| formula | space group | system | functional | remark | result | experiment |
|---|---|---|---|---|---|---|
| Na1 S4 Sc1 Y2 | C2/m | - | r2SCAN | doubtful: the average over energy may be far from the value at the Fermi level itself, and can even change the other way | DOS within ~0.2 eV of EF 0.339 states/eV per atom | - |
| RhCoAl2 | P4/mmm | +0.75% uniaxial strain along [100] | LDA | - | DOS within ~0.2 eV of EF 0.395 states/eV per atom; average electron speed at the Fermi level 3.677 10⁵ m/s | - |
| Na1 O2 S1 V1 | P4/mmm | with the lattice vectors of NaTaO2S | r2SCAN | doubtful | DOS within ~0.2 eV of EF 0.111 states/eV per atom | - |
| Ag2 Al1 Ni1 | P3m1 | pressurized to 2.5 GPa | LAK | - | DOS within ~0.2 eV of EF 0.470 states/eV per atom | - |
| Ag1 Pb3 | I4/mmm | -0.75% equibiaxial strain in (100) | PBEsol | - | DOS within ~0.2 eV of EF 0.418 states/eV per atom; average electron speed at the Fermi level 9.892 10⁵ m/s; elastic strain energy 0.282 meV per atom; average of the two in-plane principal stresses (tension taken as positive) -0.178 GPa | - |
| In2AlAsSb2 | P3m1 | - | r2SCAN+SOC | doubtful | DOS within ~0.2 eV of EF 0.024 states/eV per atom | - |
| Nb1 Pt1 S4 | - | sheet | PBEsol | doubtful: the average over energy may be far from the value at the Fermi level itself, and can even change the other way | DOS within ~0.2 eV of EF 0.582 states/eV per atom | - |
| Heusler MnCo2Si | Fm-3m | at 5 GPa | PBE | - | DOS within ~0.2 eV of EF 0.309 states/eV per atom; average electron speed at the Fermi level 5.067 10⁵ m/s; degree of spin polarisation around EF 99.76 %; maximum local spin moment 2.880 μ_B | MnCo2Si (Heusler, Fm-3m) at ambient pressure: ordered moment = 3.57 μB (for Mn) |
| rock-salt AlAs | Fm-3m | - | PBE | - | DOS within ~0.2 eV of EF 0.418 states/eV per atom; average electron speed at the Fermi level 7.398 10⁵ m/s | - |
| YNi | Pm-3m | - | r2SCAN+rVV10 | - | DOS within ~0.2 eV of EF 0.596 states/eV per atom; average electron speed at the Fermi level 6.951 10⁵ m/s | - |
| Ca1 Zn5 | P6/mmm | - | PBEsol | - | DOS within ~0.2 eV of EF 0.335 states/eV per atom | - |
| Ba1 Cu1 Se4 Sn1 | I4mm | - | SCAN | - | DOS within ~0.2 eV of EF 0.588 states/eV per atom | - |
| La1 Sn3 | Pm-3m | with the lattice vectors of LaPb3 | PBE+D3 | - | DOS within ~0.2 eV of EF 0.609 states/eV per atom; modulus of rigidity (Hill average) 19.64 GPa; Young's modulus E in the Hill approximation 50.63 GPa; stiffness matrix element C11 58.84 GPa; stiffness matrix element C12 30.54 GPa; stiffness matrix element C44 24.47 GPa | unstrained La1 Sn3 (Pm-3m): Young's modulus = 64 GPa (nanoindentation), C11 = 70.5 GPa (295 K, inelastic neutron scattering), C12 = 42 GPa (295 K, inelastic neutron scattering), C44 = 33.5 GPa (295 K, inelastic neutron scattering) |
| Al1 K1 O6 Ru2 | Imm2 | (001) in-plane biaxial strain of +1%, no out-of-plane cell relaxation | r2SCAN | doubtful: the average over energy may be far from the value at the Fermi level itself, and can even change the other way | DOS within ~0.2 eV of EF 0.583 states/eV per atom | - |
| δ-NbN | - | - | r2SCAN+rVV10 | - | DOS within ~0.2 eV of EF 0.456 states/eV per atom; average electron speed at the Fermi level 8.881 10⁵ m/s | - |
| Mo1 S4 Ta1 | - | sheet | PW91 | - | DOS within ~0.2 eV of EF 0.446 states/eV per atom | - |
| Br3 Cl3 Cu2 Tl2 | Cm | - | PBE | - | DOS within ~0.2 eV of EF 0.643 states/eV per atom | - |
| B2 RuTa | - | - | AM05 | - | DOS within ~0.2 eV of EF 1.524 states/eV per atom; average electron speed at the Fermi level 3.503 10⁵ m/s | - |
| F2 Fe2 O1 S2 Sr2 | I4/mmm | under uniaxial strain of -1% in the [100] direction | revTPSS | - | DOS within ~0.2 eV of EF 0.330 states/eV per atom; degree of spin polarisation around EF -48.38 %; maximum local spin moment 3.454 μ_B | unstrained F2 Fe2 O1 S2 Sr2 (I4/mmm): ordered moment = 3.3 μB (for Fe, 12 K, neutron powder diffraction) |
| Pt | Im-3m | - | PBEsol | - | DOS within ~0.2 eV of EF 0.996 states/eV per atom; average electron speed at the Fermi level 6.613 10⁵ m/s | - |
| Al3 Co1 | Pm-3m | under uniaxial strain of +2.4% in the [111] direction | LDA | - | DOS within ~0.2 eV of EF 0.390 states/eV per atom; elastic strain energy 4.064 meV per atom; σ (uniaxial, tension positive) 3.962 GPa | - |
| N1 Ru1 W1 | P4/nmm | under uniaxial strain of -2.4% in the [100] direction | PBEsol | - | DOS within ~0.2 eV of EF 0.698 states/eV per atom; elastic strain energy 11.23 meV per atom; σ (uniaxial, tension positive) -13.33 GPa | - |
| B2 NiAl | Pm-3m | - | LDA | - | DOS within ~0.2 eV of EF 0.395 states/eV per atom; average electron speed at the Fermi level 7.626 10⁵ m/s | - |
| Ni3Si | Pm-3m | on the lattice of Ni3Ge | PBE | doubtful | DOS within ~0.2 eV of EF 0.512 states/eV per atom | - |
| Ga2NP | P-6m2 | - | SCAN | doubtful | DOS within ~0.2 eV of EF 0.042 states/eV per atom | - |
| ordered W0.5Mo0.5N | Pmma | under uniaxial strain of +3% in the [010] direction | LDA | - | DOS within ~0.2 eV of EF 0.421 states/eV per atom | - |
| Mo1 Pd3 Si3 W2 | I4mm | - | PBEsol | - | DOS within ~0.2 eV of EF 0.852 states/eV per atom | - |
| Co1 Ni1 Ru1 Si6 | P3m1 | - | AM05 | - | DOS within ~0.2 eV of EF 0.361 states/eV per atom | - |
| Ge1 Sb2 Se2 Te2 | R3m | - | PW91 | doubtful | DOS within ~0.2 eV of EF 0.144 states/eV per atom | - |
| Hf1 N5 Nb2 Ta2 | I4mm | +1.6% equibiaxial strain in (001) | PBEsol | doubtful | DOS within ~0.2 eV of EF 0.392 states/eV per atom; elastic strain energy 13.08 meV per atom | - |
| Fe4PtNi3 | C2/m | +1.5% biaxial strain in the (001) plane, other dimensions held | PBE | - | DOS within ~0.2 eV of EF 0.665 states/eV per atom; degree of spin polarisation around EF -50.45 %; maximum local spin moment 2.780 μ_B; elastic strain energy 6.611 meV per atom; average of the two in-plane principal stresses (tension taken as positive) 5.881 GPa | - |
| Al6 Ta1 Ti1 | Cmmm | -1.5% equibiaxial strain in (010) | LAK | - | DOS within ~0.2 eV of EF 0.242 states/eV per atom | - |